First-principles data

Compound  Symmetry  System  Theory  Remark  Result  experimental value
PdNi  P-6m2, no. 187  -  EAM (force field)  -  isotropic shear modulus μ (Hill approximation) 45.72 GPa; VRH Young's modulus 124.7 GPa; elastic stiffness c11 228.4 GPa; elastic stiffness c12 136.7 GPa; elastic stiffness c13 98.55 GPa; elastic stiffness c33 245.5 GPa  -
cubic Na3Bi  -  -  GGA-PBEsol  -  crystal density 4.206 g cm⁻³; mean distance to the closest neighbouring atom 3.291 angstrom; lattice parameter a 7.600 angstrom; average of the 8 shortest interatomic distances from the Na site 3.291 angstrom  Na3Bi (hexagonal, P63/mmc): density = 3.7 g/cm³ (calculated density)
CaAl2ZrO6  P4/mmm, no. 123  -  SCAN  -  atomic volume 10 Å3/atom  -
Mo  Im-3m  -  GGA-PBE  -  elastic stiffness c44 103.5 GPa; Poisson's ratio (Voigt–Reuss–Hill average) 0.304; longitudinal sound speed in the polycrystalline material 6.531 km s⁻¹; transverse sound velocity vt of the polycrystalline aggregate 3.467 km s⁻¹; Debye temperature derived from elastic moduli 459.1 K  C44 = 110 GPa (bcc, single crystal, 298 K), Poisson's ratio = 0.32 (bcc, 298 K), longitudinal speed of sound = 6.37 km/s (bcc, at 2.25 MHz), transverse speed of sound = 3350 m/s, or 3.35 km/s (bcc), Debye temperature = 460 K (bcc)
SnWO5  Pm, no. 6  at p = 15 GPa  GGA-PBE  -  first-shell O bond distance (max.) 2.108 angstrom; change in cell volume -12.06 %  -
zinc-blende AlSb  -  -  GGA-PBEsol  -  atomic volume 29 Å3/atom  volume = 28.86 Å³/atom (diffraction)
chalcopyrite CuInSe2  I-42d, no. 122  +1% isotropic strain within the (001) plane  GGA-PBEsol  -  strain energy per atom 0.836 meV/atom; half-trace of the in-plane stress tensor (compression negative) 0.597 GPa  -
HfZrAs2P2  Pm  +2.4% uniaxial strain along [100]  GGA-PBEsol  -  density of electronic states g(E) within roughly 0.4 eV on either side of the Fermi level 0.167 states/eV per atom  -
ordered Sn0.5Ge0.5TiO4  P3, no. 143  at p = 3 GPa  HSEsol  -  theoretical band gap Eg 5.4 eV  -
Li2NaGa2  I4/mmm, no. 139  -  GGA-PBEsol  -  theoretical band gap Eg 0.0 eV  -
CuO  Fm-3m, no. 225  -  PET-OMat-S (machine-learned potential)  -  atomic volume 10 Å3/atom  CuO (C2/c): volume = 10.11 Å³/atom (diffraction)
ordered In0.5Ga0.5S0.5Se0.5  -  sheet, uniaxially strained by +1% along a shortest lattice vector  PET-OMat-S (machine-learned potential)  -  strain energy per atom 0.469 meV/atom; in-plane uniaxial stress (+ tensile, − compressive) 0.482 N/m  -
alpha-AlF3  -  -  GGA-PBE  -  ε(0) 5  static permittivity = 6
ZrNiAl  P-62m, no. 189  -1% isotropic strain within the (11-20) plane  GGA-PBE  -  density of electronic states g(E) within roughly 0.2 eV on either side of the Fermi level 0.526 states/eV per atom; strain energy per atom 2.200 meV/atom; half-trace of the in-plane stress tensor (compression negative) -2.333 GPa  -
Heusler NiRh2Sn  -  -  GGA-PBE  -  net magnetic moment μ 0.3 μ_B/atom  saturation moment per atom = 0.15 μB (L2_1 Heusler, 4.2 K, in 66 kOe field)
MnLi  Pm-3m, no. 221  -  DFT-LDA  -  largest local spin magnetic moment μ_spin 3.555 μ_B  -
In3Ga2AsN6  P3m1, no. 156  -  PET-OMAD-S (machine-learned potential)  -  lowest zone-centre optic mode frequency (negative when imaginary) 47.23 cm-1  -
Nb2O5  P2/m, no. 10  -3% axial strain along [010] at fixed cross-section  GGA-PBEsol  doubtful  electron effective mass m* 0.67 m_e  unstrained Nb2O5 (phase not stated): electron mass = 3 m_e (density-of-states)
CoGe  P63/mmc, no. 194  -  r2SCAN+rVV10  doubtful: it includes the strain energy of another functional's geometry  energy difference ΔE with respect to the P213 phase 34.87 meV/atom  -
NiAs-type MoN  P63/mmc, no. 194  -  CHGNet 0.3.0 (machine-learned potential)  -  atomic volume 10 Å3/atom  MoN (P63mc): volume = 10.01 Å³/atom (diffraction)
MoSTe  -  sheet  GGA-PBE  -  theoretical Eg (direct) 1.408 eV  -
ordered Sc0.5In0.5N  C2/m, no. 12  -0.75% isotropic strain within the (001) plane  GGA-PBEsol  -  atomic volume 12 Å3/atom  -
ordered Ge0.125Si0.875  Amm2, no. 38  -0.5% isotropic strain within the (100) plane  DFT-LDA  doubtful  electron effective mass m* 0.31 m_e  -
MgHfP2  R-3m, no. 166  -  PET-OMAD-S (machine-learned potential)  -  atomic volume 18 Å3/atom  -
MnNi  Amm2  -  PET-OMat-S (machine-learned potential)  -  atomic volume 11 Å3/atom  MnNi (P4/mmm): volume = 11.89 Å³/atom (diffraction)
NbW3S7Se  P3m1  +1% uniaxial strain along [1-100]  GFN1-xTB (tight binding)  -  density of electronic states g(E) within roughly 0.4 eV on either side of the Fermi level 0.265 states/eV per atom; strain energy per atom 0.896 meV/atom; σ_uniaxial (tensile > 0) 1.618 GPa  -
In2B2N3P  Cm, no. 8  -  PET-MAD-S 1.6 (machine-learned potential)  without LO-TO splitting  highest phonon wavenumber at q = 0 (without LO–TO splitting) 1134 cm-1  -
TlGaS2  -  sheet  HSE06@PBE  -  theoretical band gap Eg 2.1 eV  -
CdI2-type MgI2  -  -1% isotropic strain within the (0001) plane  CHGNet 0.3.0+D3(BJ) (machine-learned potential)  -  strain energy per atom 0.661 meV/atom; half-trace of the in-plane stress tensor (compression negative) -0.337 GPa  -
MgZnSnSe4  I-4, no. 82  sheared by +0.75% between the [001] and [100] axes  GGA-PBEsol  -  mean distance to the closest neighbouring atom 2.484 angstrom; minimum first-shell distance around Sn 2.554 angstrom; first-shell Sn bond distance (max.) 2.557 angstrom  -
CrSi  P213, no. 198  +1.5% uniaxial deformation along [111]  CHGNet 0.3.0 (machine-learned potential)  -  strain energy per atom 0.613 meV/atom; σ_uniaxial (tensile > 0) 1.085 GPa  -
Pb3Si  P3m1, no. 156  -  GGA-PBE  -  atomic volume 37 Å3/atom  -